compound	symmetry	system	theory	remark	result	lab value
tetragonal ordered Cs0.5Na0.5CdP	P4mm	-	vdW-DF2	doubtful: the gap is so narrow that the bands may be crossed or inverted	computed smallest direct gap 0.154 eV	-
rhombohedral zirconium titanium tin sulfide (ZrTiSnS6)	R3	ε_biax = +1% in the (0001) plane	HSE12s	-	computed smallest direct gap 1.816 eV	-
orthorhombic ordered In0.5Al0.5N	Pca21	in the unit cell of GaAlN2	PBE0	-	computed smallest direct gap 4.235 eV	In0.5Al0.5N (alloy, wurtzite, P63mc): optical gap 2.56 eV (film, sputtered on sapphire, degenerate n-type 10^20-10^21 cm-3, Burstein-Moss shifted)
SiO2	I41/amd	started as anatase	RS-DDH	-	computed smallest direct gap 10.74 eV	SiO2 (P42/mnm): optical gap 8.75 eV (single crystal, 290 K, optical absorption threshold)
rhombohedral Ge4SF6	R3	-	HSE06 hybrid DFT	-	computed smallest direct gap 4.136 eV	-
monoclinic Zn3HfSe2Br6	P21/c	-	GGA-PBEsol	-	computed smallest direct gap 2.245 eV	-
tetragonal yttrium silver selenide (Y5AgSe8)	I-4	[001]–[100] shear strain: +1.12%	WC	-	computed smallest direct gap 1.724 eV	-
Nb2O5	Pmma	-	WC	-	computed smallest direct gap 1.915 eV	Nb2O5 (orthorhombic, Pbam): band gap 3.5 eV
monoclinic BaSP2O8	C2/m	-	HSE06 hybrid DFT	-	computed smallest direct gap 3.980 eV	-
tetragonal potassium aluminum selenide (KAlSe2)	I-42d	-	HSE06 hybrid DFT	-	computed smallest direct gap 3.756 eV	-
monoclinic Na2ScPSe2S2	P2/m	-	optPBE-vdW	-	computed smallest direct gap 1.333 eV	-
monoclinic C2N2O6S2	C2/c	at 4.5 GPa	HISS	-	computed smallest direct gap 6.024 eV	-
rhombohedral barium gallium aluminum oxide (BaGa2Al2O7)	R32	-	HSE06 hybrid DFT	-	computed smallest direct gap 4.463 eV	-
tetragonal CaWO4	-	-	HSE06 hybrid DFT	-	computed smallest direct gap 5.639 eV; median energy of the optical transitions 10.13 eV	-
V2MoO8	Cmm2	-1% biaxial strain in the (010) plane	GW (G0W0@r2SCAN)	-	computed smallest direct gap 2.462 eV	-
monoclinic Ba3In2As2P2	Cm	(001) in-plane biaxial strain of +1.5%, no out-of-plane cell relaxation	evGW@r2SCAN	-	computed smallest direct gap 1.143 eV	-
tetragonal SO2	P42/mbc	-	DFT-LDA	-	computed smallest direct gap 4.569 eV	-
monoclinic ordered Mg0.5Zn0.5SnP2O8	C2/m	(001) in-plane biaxial strain of +3%, no out-of-plane cell relaxation	r2SCAN meta-GGA	-	computed smallest direct gap 3.419 eV	-
trigonal GeC	P3m1	-	LMBJ	-	computed smallest direct gap 3.964 eV	-
Ag2SiSSe2	Cmc21	-	HSE06 hybrid DFT	-	computed smallest direct gap 2.286 eV	-
Ba4AsTe2I	I4/mmm	-	evGW@r2SCAN	-	computed smallest direct gap 1.992 eV	-
AsS	P-3m1	-	HSE06 hybrid DFT	-	computed smallest direct gap 0.356 eV	-
tetragonal ordered Mg0.6Hg0.4Te	I-4m2	-	HSE06 hybrid DFT	-	computed smallest direct gap 1.404 eV; hole mass (harmonic mean over directions) 0.332 m_e	-
monoclinic ordered PbCd2Se1.5Te1.5	Cm	-	PBEsol+D3(BJ)	-	computed smallest direct gap 1.002 eV	-
rhombohedral SrMg2As2O8	R-3	-	HSE06 hybrid DFT	-	computed smallest direct gap 5.605 eV	-
Si2N2O	Cmc21	-	PBEsol0	-	computed smallest direct gap 7.248 eV	-
orthorhombic Pb3CdSSe3	Imm2	+2% [100] uniaxial strain, lateral dimensions fixed	rVV10	-	computed smallest direct gap 1.049 eV	-
CdRh2Se4	C2/m	-	HSE06 hybrid DFT	-	computed smallest direct gap 0.716 eV	-
Ba3Sc4O9	R-3	-	vdW-DF-C09	-	computed smallest direct gap 3.665 eV	-
rhombohedral lanthanum sodium sulfide (LaNa3S3)	R-3	-	r2SCANh	-	computed smallest direct gap 4.247 eV; median energy of the optical transitions 7.004 eV	-
tetragonal TiGeO4	I-4	-	GGA-PBEsol	-	computed smallest direct gap 4.457 eV	-
ZnS2C2O6F6	R-3	-	HSE06+D3(BJ)	-	computed smallest direct gap 8.331 eV	-